According to mBEEF, GaCo4Ti (F-43m) (remark: doubtful) has a volume per atom of 12.0 A^3/atom.

At the rMS-RPBEl level, PdCaAs (P-6m2) shows a formation energy of -0.96 eV/atom.

According to PBEsol, ordered Ga0.5Al0.5P (R-3m) has an a of 3.837 Å, a c of 38.70 Å, a density of 3.203 g/cm^3, a mean NN distance of 2.294 Å, a shortest Al–X distance (X in the first shell) of 2.380 Å and a longest Al–neighbour distance in the first coordination sphere of 2.593 Å.

At the HSEsol level, ZnNaCs2F6 (Fm-3m) (at 16 GPa) (remark: without LO-TO splitting) shows a highest optical phonon frequency at Γ of 508 1/cm.

At the mBJ level, ordered Ga0.75Al0.25P0.5Sb0.5 (Cmm2) shows a harmonic average of the effective mass of holes over crystal directions of 0.213 m₀.

According to PBEsol, Rh2Y2Mg (Immm) (at 6 GPa) has a volume per atom of 19.2 A^3/atom.

At the mBEEF level, ordered YZrIr2Al0.5Ga0.5 (C222) shows an electronic density of states near the Fermi level (within about 0.4 eV) of 0.673 states/eV per atom.

At the TASK level, Hg3Zn2Te5 (I-4m2) shows a calculated bandgap of 0.60 eV.

At the PBEsol level, ordered Ta1.5Nb1.5Ir (R32) shows a min. optical phonon freq. at Γ (imag. as negative) of 103.0 1/cm, an e-ph resistivity at 300 K (I ∥ ab) of 33.22 μΩ cm, a c-axis electron-phonon resistivity at 300 K of 33.26 μΩ cm, an e-ph coupling constant of 0.466 and a conduction-electron mean free path at 300 K of 5.260 nm.

At the PET-OMAD-S (machine-learned potential) level, Sn2HgSe2Te (P3m1) shows a min. optical phonon freq. at Γ (imag. as negative) of 56.06 1/cm.

At the PET-OMat-S (machine-learned potential) level, Al3MoTi4 (I4/mmm) shows a min. optical phonon freq. at Γ (imag. as negative) of 111.9 1/cm.

According to MACE-MPA-0 (machine-learned potential), Ag2Au5Cd (Immm) has a Voigt–Reuss–Hill shear modulus of 22.57 GPa, an E_VRH of 63.23 GPa, a frequency of the highest optical mode at Γ in the computed cell of 142.6 1/cm, a formation energy referenced to the Cmmm phases of Au3Ag and Cd3Ag of -55.23 meV atom⁻¹, a Voigt-Reuss-Hill Poisson ratio ν_VRH of 0.401 and a longitudinal sound velocity vl (polycrystalline) of 3.023 km/s.

According to HSE06, ZnPtAuHf (F-43m) has a calculated bandgap of 0.00 eV.

At the SevenNet-l3i5 (machine-learned potential) level, ordered Li2Te0.5Se0.5S2 (C2/m) (remark: doubtful: it relaxed to a cell whose proportions differ from the given one's by over 8%) shows a formation energy of -0.68 eV/atom.

According to GLLB-SC, SrPdBr6 (R-3) (remark: doubtful) has a harmonic average of the effective mass of holes over crystal directions of 5.473 m₀.

According to r²SCAN, ZnNaAsO4 (I-4) has a conduction-band effective mass of 0.45 m₀.

According to PBEsol, TlLiMg2Se4 (Cm) has a calculated minimum direct band gap of 0.527 eV.

Experiment gives SiO2 (P3221) at ambient pressure a volume of 12.55 Å³/atom (diffraction). At the r²SCAN level, SiO2 (P21) (at 8 GPa) shows a volume per atom of 11.9 A^3/atom.

At the PBEsol level, ordered Al0.5In0.25Ga0.25As0.25Sb0.75 (Amm2) (in the unit cell of Al2InGaPSb3) (remark: without LO-TO splitting) shows a highest optical phonon frequency at Γ of 333 1/cm.

At the PBEsol level, ScInGe2O7 (C2) shows a harmonic average of the effective mass of holes over crystal directions of 1.480 m₀.

At the HSE06 level, BiSc2NaO6 (R3) (at 16 GPa) shows an a of 5.321 Å, a c of 14.01 Å, a density of 6.061 g/cm^3, a mean NN distance of 2.028 Å, a shortest Sc–X distance (X in the first shell) of 1.986 Å and a longest Sc–neighbour distance in the first coordination sphere of 2.171 Å.

At the HISS level, CdLiRbF6 (P312) shows a volume per atom of 17.1 A^3/atom.

According to PBEsol, NiLuF6 (R-3) (in the unit cell of LuRhF6) has a calculated bandgap of 0.00 eV.

At the PBEsol level, Ag8Cu (I4/mmm) shows a bulk modulus K of 123 GPa.